Calculated properties

According to r²SCAN+U+rVV10, NaMn5Br12 (space group C2/m) (remark: the magnetic order is undecided) has a highest magnetic moment on any atom of 4.56 μ_B. As measured, ScTe (P63/mmc) has a volume of 24.71 Å³/atom (293 K, diffraction). According to r²SCAN+rVV10, ScTe (space group P63/mmc) has an average volume per atom of 25 Å3/atom.